First-principles data

Calculations on orthorhombic HfTiNi$_6$ (space group Cmmm, no. 65) with SOGGA yield a computed band gap of 0.00 eV.
Calculations on monoclinic HgMn$_3$STe$_3$ (space group C2, no. 5) with HSE06 yield a computed band gap of 1.25 eV.
With evGW@r²SCAN, we obtain for rhombohedral CsRb$_2$LaI$_6$ (space group R3, no. 146) a computed band gap of 6.77 eV.
With HSE06, we obtain for orthorhombic InCu$_2$Bi (space group Pmmn, no. 59) a computed band gap of 0.00 eV.
With HSE06+D3(BJ), we obtain for Janus SnSSe (+3% uniaxial strain along [11-20]) a computed band gap of 1.46 eV. Experiment gives SnSSe (alloy, P-3m1) a band gap of 1.59 eV (nanostructure, diffuse reflectance).
Calculations on NaGaAs (space group C2/m) (-1% biaxial strain in the (001) plane) with HSE06 yield a computed band gap of 0.76 eV.
Calculations on tetragonal CaTiPt$_2$Sn (space group I$\bar{4}$m2, no. 119) (on the lattice of CaTiPt2Al) with HISS yield a computed band gap of 0.00 eV.
Calculations on hexagonal GaBNAs (space group P$\bar{6}$m2, no. 187) (-3% biaxial strain in the (0001) plane) with LC-ωPBE yield a computed band gap of 4.05 eV.
Calculations on rhombohedral Pb$_4$SnSTe$_4$ (space group R$\bar{3}$m, no. 166) (+2% biaxial strain in the (10-10) plane) with HSE06 yield a computed band gap of 0.53 eV.
Calculations on hexagonal TaPdGe (space group P$\bar{6}$m2, no. 187) with PBEsol yield a computed band gap of 0.00 eV.
Calculations on tetragonal CaIrN (space group P4$_2$/mmc, no. 131) with HSE06 (remark: doubtful: it relaxed to a cell whose proportions differ from the given one's by over 8%) yield a computed band gap of 0.00 eV.
With HSE06, we obtain for orthorhombic TaNb$_2$Ge$_6$ (space group C222, no. 21) a computed band gap of 0.00 eV.
With HSE06, we obtain for cubic ZrRu$_3$B (space group Pm$\bar{3}$m, no. 221) a computed band gap of 0.00 eV.
With HISS, we obtain for monoclinic Ba$_4$PtPd (space group C2/m, no. 12) a computed band gap of 0.00 eV.
Calculations on tetragonal FeCd$_2$Ag (space group P4/mmm, no. 123) (+3% biaxial strain in the (001) plane) with HSE12s yield a computed band gap of 0.00 eV.
Calculations on LaYO3 (space group P3m1) (-0.75% biaxial strain in the (0001) plane) with sX-LDA yield a computed band gap of 5.31 eV.
Calculations on orthorhombic NiSn$_2$Pb$_2$ (space group Immm, no. 71) with PBEsol yield a computed band gap of 0.00 eV.
Calculations on Mg3ZnO4 (space group P4/mmm) with PBEsol yield a computed band gap of 2.59 eV.
Calculations on tetragonal K$_2$TlTaSe$_4$ (space group I$\bar{4}$2m, no. 121) with HSE06 yield a computed band gap of 2.98 eV.
Calculations on InGa3Al3P7 (space group R3m) with HSE06 yield a computed band gap of 1.76 eV.
Calculations on Cd2HfSnO6 (space group R3) (+1.5% biaxial strain in the (0001) plane) with HSE06 yield a computed band gap of 3.45 eV.
With LDA+U, we obtain for TiSiO4 (space group I-4) a computed band gap of 4.24 eV.
With AM05, we obtain for cubic ZrRu$_2$Si (space group Fm$\bar{3}$m, no. 225) (at 3 GPa) a computed band gap of 0.28 eV.
Calculations on monoclinic AlBN$_2$ (space group Pm, no. 6) (at 2.5 GPa) with HSE03 yield a computed band gap of 2.40 eV.
With HSE06, we obtain for MgAgAsO4 (space group Cmcm) a computed band gap of 2.92 eV.
With PBEsol, we obtain for Mo2Al (space group P-3m1) a computed band gap of 0.00 eV.
Calculations on triclinic ordered YAl0.5In0.5Br4 (space group P-1, #2) (lattice fixed to that of Y2AlInI8) with HSE06 yield a computed band gap of 3.09 eV.
Calculations on InAl2GaP2Sb2 (space group Pm) (on the lattice of InAl2GaAs2Sb2) with r²SCAN+D3(BJ)+SOC yield a computed band gap of 0.38 eV.
With HSE06, we obtain for monoclinic BaSF (space group C2/m, no. 12) a computed band gap of 3.66 eV. Experiment gives it a band gap of 2.7 eV (optical reflectance).
With LDA, we obtain for rhombohedral Al$_5$PSb$_4$ (space group R3m, no. 160) (at 4.5 GPa) a computed band gap of 0.30 eV.
With r2SCAN, we obtain for Ba3GeO (space group Imma) a computed band gap of 0.23 eV. When Ba3GeO (orthorhombic inverse perovskite, Pnma) is measured, the band gap is 0.58 eV (ceramic, 300 K, diffuse reflectance).
With WC, we obtain for HfSi2GeO8 (space group Cmm2) a computed band gap of 2.69 eV.